Computed values

orthorhombic LuCuPbSe3 (Cmcm, orthorhombic) was studied in PBE0, where its calculated widest gap near the Fermi level equals 2.630 eV and its calculated gap between filled and empty levels equals 2.630 eV.
Within r²SCAN, the C54 titanium digermanide (010) surface (4.3 Å film) is found to have a calculated band gap of 0.00 eV. In the lab, bulk TiGe2 (Fddd) shows a band gap of 0 eV (metallic, no gap).
The (110) surface of monoclinic ferrous fluoride (FeF2) (C2/m, monoclinic) (9.2 Å film) was studied in HSE (remark: not the ground state), where its magnetic moment equals 1.33 μB/atom.
rhombohedral Rh3Ga2Al2 (R-3m, rhombohedral) was studied in r²SCAN+SOC, where its volume equals 14.7 Å³/atom.
the monoclinic TiAg2Cu3Al4 (010) surface (Cm, monoclinic) (6.2 Å film) was studied in HSE, where its calculated band gap equals 0.00 eV.
Within r²SCAN+SOC, hexagonal NbIr3 (P6_3/mmc, hexagonal) is found to have a volume of 14.8 Å³/atom. As measured, NbIr3 (Pm-3m) has a volume of 14.72 Å³/atom (diffraction).
Within SG4, the (001) surface of orthorhombic yttrium sesquiselenide (Y2Se3) (Fddd, orthorhombic) (6.0 Å film) is found to have a calculated smallest direct gap of 1.791 eV.
Within GGA-PBEsol, cubic FrK2As (Fm-3m, cubic) (remark: without LO-TO splitting) is found to have a highest zone-center phonon of 115 cm-1.